## MgMoRh2 in P4/mmm
PET-OMat-S (machine-learned potential) results
average volume per atom: 15 Å³ per atom

## trititanium aluminide in Fmmm
PBEsol results
average volume per atom: 16 Å³ per atom
experiment: Ti3Al (P63/mmc): volume 16.72 Å³/atom (300 K, diffraction)

## Si5C3 in I-42m, -1.5% uniaxial strain along [001]
MS-PBEl results
average volume per atom: 12 Å³ per atom

## MgZnSeTe in Cc
PBEsol results
average volume per atom: 27 Å³ per atom

## Zr₂VFe₃ in R3̄m, pressure: 8 GPa
PBEsol results
average volume per atom: 13 Å³ per atom

## Cs4AuHCl2 in P2/m
PET-MAD-S 1.6 (machine-learned potential) results
average volume per atom: 42 Å³ per atom

## Au₃CuAg₂ in C2/m
PET-MAD-S 1.6 (machine-learned potential) results
average volume per atom: 17 Å³ per atom

## L12 Ni₃Co in Pm3̄m
rVV10 results
average volume per atom: 11 Å³ per atom

## Sr2ZnO3 in Immm
LDA results
average volume per atom: 14 Å³ per atom

## ScZnIn in F4̄3m
optB88-vdW results
average volume per atom: 21 Å³ per atom

## ilmenite-type lithium metaniobate, (112̄0)-plane biaxial strain: -2%
HSE06 results
average volume per atom: 11 Å³ per atom
experiment: unstrained LiNbO3 (R-3): volume 11.26 Å³/atom (diffraction)

## In₂BiSbS₆ in Pmn2₁, (100)-plane biaxial strain: +0.75%
r2SCAN results
average volume per atom: 25 Å³ per atom

## ordered Si₀.₅Ge₀.₂₅Sn₀.₂₅ in Cm, uniaxial [010] strain of -1.5%
PBEsol results
average volume per atom: 25 Å³ per atom

## V₃Ru in Pm3̄n
HSE06 results
average volume per atom: 13 Å³ per atom

## MnIn in P6/mmm
PBEsol results
average volume per atom: 19 Å³ per atom

## HgZnSn₂Bi₄ in I4̄
r2SCAN results
average volume per atom: 37 Å³ per atom